Simulation summary

We ran DFT-HSE06 on monoclinic Tl2PbI3Cl (#8) (remark: doubtful: the cell and its end members may not have kept one structure) and found that its energy of mixing from Tl2PbI4 and Tl2PbCl4 in the C2/m structure is 1.684 meV/atom.

When trigonal HfZr2C3 (#156) (-0.8% biaxial strain in the (0001) plane) is calculated with DFT-HSE06, the volume is 16.0 Å³/atom.

When monoclinic SnWMoS6 (#8) (+2% uniaxial strain along [010]) is calculated with MACE-MPA-0+D3(BJ) (machine-learned potential), the energy relative to the unstrained cell is 4.327 meV/atom and the uniaxial stress, positive in tension is 3.530 GPa.

We ran PET-OMat-S (machine-learned potential) on In2BiSe (R-3m) (on the lattice of In2BiTe) (remark: without LO-TO splitting) and found that its top optical phonon is 96 cm-1.

We ran vdW-DF-cx on Ga2AlN3 (Imm2) (+1% biaxial strain in the (001) plane) and found that its calculated smallest direct gap is 2.534 eV. Experiment gives Ga2AlN3 (alloy, P63mc) a band gap of 4.09 eV (film, photoluminescence peak).

We ran vdW-DF2 on Rb4ClBr3 (Pm-3m) and found that its volume is 41.5 Å³/atom.

When cubic Co4Mn3Fe (#229) is calculated with PET-OMat-S (machine-learned potential), the bulk modulus is 148 GPa.

When tetragonal ZnAl2Te4 (#111) is calculated with DFT-PBEsol (remark: without LO-TO splitting), the top optical phonon is 352 cm-1.

When monoclinic ordered Ba0.5Sr0.5Zn2O3 (#12) is calculated with DFT (LDA), the energy of formation is -2.11 eV/atom.

We ran DFT-HSE06 on monoclinic YAgSn2S4 (#10) and found that its energy of formation is -0.86 eV/atom.

We ran DFT-PBEsol on tetragonal Hf5Ta3V4 (#107) and found that its bulk modulus is 145 GPa.

When rhombohedral SrGeF (#166) is calculated with SOGGA11 (remark: doubtful: it relaxed to a cell whose proportions differ from the given one's by over 8%), the mean electron mass is 0.08 m_e.

We ran r2SCAN-L on HfTaN (Cmmm) and found that its density of states within about 0.2 eV of the Fermi level is 0.502 states/eV per atom.

We ran DFT-PBEsol on cubic Pb2AlTaO6 (#225) and found that its energy of formation is -2.32 eV/atom.

We ran SevenNet-l3i5 (machine-learned potential) on tetragonal MgLiCuSnS4 (#82) (+3% biaxial strain in the (001) plane) and found that its volume is 22.3 Å³/atom.

We ran r2SCAN+rVV10 on monoclinic LaScO3 (#11) and found that its energy of formation is -3.78 eV/atom.